DFT results

## trigonal InAl3B2P6 (P3m1)
DFT-r2SCAN results
energy of formation: -0.29 eV per atom

## GeGaSbSe (P3m1)
DFT (LDA) results
elastic constant C44: 19.82 GPa
Poisson's ratio (Hill average): 0.243

## tetragonal BeMgSi2P4 (I-4)
DFT-r2SCAN results
energy of formation: -0.44 eV per atom

## AgAuZnSiTe4 (I-4)
DFT-HSE06 results
energy of formation: -0.23 eV per atom

## orthorhombic CdHg4Se3Te2 (Imm2), -0.8% isotropic strain within the (001) plane
PET-OMat-S (machine-learned potential) results
energy relative to the unstrained cell: 0.507 meV/atom
mean in-plane stress, positive in tension: -0.310 GPa

## hexagonal Nb3Co2In3 (P-62m)
DFT-r2SCAN results
volume: 17.3 Å³ per atom

## TaRhCo (P63/mmc), -1.5% biaxial strain in the (0001) plane
MACE-MPA-0 (machine-learned potential) results
lowest optical phonon at the zone centre (negative if imaginary): 89.95 cm⁻¹

## Be3Hg2ZnSe6 (P3m1)
MS0 results
remark: doubtful: the gap is so narrow that the bands may be inverted
mean electron mass: 0.10 electron masses

## rhombohedral SrCa2Zn2Ga2 (R-3m)
DFT-PBEsol results
resistivity at 300 K: 44.6 μΩ cm

## wurtzite ZnO (P63mc), -0.8% biaxial strain in the (10-10) plane
DD-r2SCANH results
calculated band gap: 2.82 eV
experimental value: unstrained ZnO (hexagonal, P63mc): band gap = 3.3 eV

## tetragonal PdPt5Cu2 (I4/mmm)
PET-OMat-S (machine-learned potential) results
volume: 14.6 Å³ per atom

## Sr2MnO4 (I4/mmm), -1.2% biaxial strain in the (100) plane
DFT-r2SCAN results
remark: not the ground state
lowest optical phonon at the zone centre (negative if imaginary): 135.4 cm⁻¹

## ilmenite NiTiO3, +4.5% uniaxial deformation along [1-100]
DFT (LDA) results
remark: not the ground state
largest spin moment on one atom: 1.498 μB
experimental value: unstrained NiTiO3 (trigonal, R-3): ordered moment = 2.2 μB (for Ni, 4.2 K)

## rhombohedral La6IrO12 (R-3), +2.4% uniaxial deformation along [0001]
DFT-r2SCAN results
lowest optical phonon at the zone centre (negative if imaginary): 83.88 cm⁻¹

## B19 VPt (Pmma)
DFT-r2SCAN results
volume: 14.2 Å³ per atom
experimental value: VPt (P4/mmm): volume = 14.08 Å³/atom (diffraction)

## tetragonal Pt8Ni2ZnHg (I4/mmm)
DFT-PBEsol results
bulk modulus: 241 GPa